First-principles data

Compound & Space group & Case & experiment & Theory & Result \\
\hline
AlGa$_{2}$P$_{2}$Sb & I-4m2 & - & - & DFT (LDA) & calculated lowest direct band-gap energy E$_{dir}$ 0.490 eV \\
MgCaS$_{2}$ & P4/mmm & - & - & DFT-PBEsol & calculated lowest direct band-gap energy E$_{dir}$ 2.273 eV \\
SrMgS2O8 & R-3 & -1.5% biaxial strain in the (0001) plane & - & DFT-HSE06 & calculated lowest direct band-gap energy E$_{dir}$ 8.255 eV; energy relative to the unstrained structure 2.202 meV atom⁻¹; average in-plane stress (σ$_{xx}$ + σ$_{yy}$)/2 (tensile > 0) -2.001 GPa \\
Rb$_{4}$Sr$_{4}$AsPBi$_{2}$ & I4mm & in the Cs$_{4}$Sr$_{4}$AsPBi$_{2}$ lattice & - & optB88-vdW & calculated lowest direct band-gap energy E$_{dir}$ 0.595 eV \\
KNaAg2Se2 & P-3m1 & - & - & DFT-HSE06 & calculated lowest direct band-gap energy E$_{dir}$ 0.914 eV \\
Ca2LaTaO6 & R-3 & at 5 GPa & - & LDA (VWN) & calculated lowest direct band-gap energy E$_{dir}$ 3.907 eV \\
Sn$_{4}$PbTe$_{5}$ & C2/m & - & - & DFT-HSE06 & calculated lowest direct band-gap energy E$_{dir}$ 0.393 eV \\
AlInCdTe$_{4}$ & I-4 & - & - & DD-RSH-CAM & calculated lowest direct band-gap energy E$_{dir}$ 2.167 eV \\
monoclinic ZrO$_{2}$ & P2$_{1}$/c & - & smallest direct gap = 5.3 eV (monoclinic, electron energy loss spectroscopy) & TM & calculated lowest direct band-gap energy E$_{dir}$ 3.809 eV \\
CoCaAgH$_{6}$ & F-43m & - & - & DFT-HSE06 & calculated lowest direct band-gap energy E$_{dir}$ 4.412 eV \\
2H-Si & - & [0001] axis strained uniaxially by -1% & unstrained Si (diamond, Fd-3m): smallest direct gap = 3.4 eV (approximate) & HSE12 & calculated lowest direct band-gap energy E$_{dir}$ 1.925 eV; energy relative to the unstrained structure 1.420 meV atom⁻¹; longitudinal stress in uniaxial tension (+) or compression (−) -2.243 GPa \\
Al$_{2}$GaScN$_{4}$ & Cmmm & ε$_{biax}$ = -1% in the (100) plane & - & DFT-HSE06 & calculated lowest direct band-gap energy E$_{dir}$ 3.561 eV \\